First-principles data

[GGA-PBE] ordered In0.5Al0.5N (Pmc2_1): theoretical smallest direct gap = 1.262 eV [experiment: In0.5Al0.5N (alloy, wurtzite, P63mc): optical gap 2.56 eV (film, sputtered on sapphire, degenerate n-type 10^20-10^21 cm-3, Burstein-Moss shifted)]
[WC] cubic zirconium dioxide (Fm-3m): theoretical smallest direct gap = 3.708 eV [experiment: ZrO2 (monoclinic, P21/c): smallest direct gap 5.3 eV (electron energy loss spectroscopy)]
[r²SCAN] ordered CdS0.6Se0.4 (Cm): theoretical smallest direct gap = 1.192 eV
[HSE06@PBE] MoSeTe (P-6m2), [11-20], [1-100] shear strain component = +5.4%: theoretical smallest direct gap = 1.075 eV
[HSE] ordered AlP0.5Sb0.5 (P-4m2), ε_[100] = -2.4%, uniaxial: theoretical smallest direct gap = 1.055 eV
[GW (G0W0 from PBE)] ice VIII (water), +0.5% (001) biaxial strain: theoretical smallest direct gap = 8.863 eV [experiment: unstrained H2O (ice, P63/mmc): optical gap 7.4 eV (ultraviolet absorption edge)]
[GW (G0W0 from PBE)] CLi (Immm): theoretical smallest direct gap = 5.639 eV
[r2SCAN+D3(BJ)-ATM] NbO8Sc2Ta (I-4), -2% (001) biaxial strain: theoretical smallest direct gap = 4.350 eV